DFT results

[r²SCAN] Rb3K2CuAsP [R3m]: isotropic shear modulus μ (Hill approximation) = 9.29 GPa, Hill-averaged Young's modulus = 24.10 GPa, mixing enthalpy with respect to R-3m Rb3K2CuP2 and R-3m Rb3K2CuAs2 = -0.155 meV atom⁻¹, Voigt-Reuss-Hill Poisson ratio ν_VRH = 0.298, polycrystalline P-wave velocity = 3.130 km/s, transverse acoustic velocity vT in polycrystalline form = 1.679 km/s
[HSE06] InCu2Er [Fm-3m, #225]: calculated energy band gap = 0.00 eV
[HISS+SOC] Ca2RaSb2 [P-3m1, #164]: calculated min. direct gap = 2.311 eV, reciprocal of the direction-averaged inverse hole effective mass = 0.467 m₀
[HSE06] ZrBaN2 [P4/nmm, #129]: calculated energy band gap = 2.11 eV [experiment: band gap 1.97 eV (polycrystal, optical absorption edge)]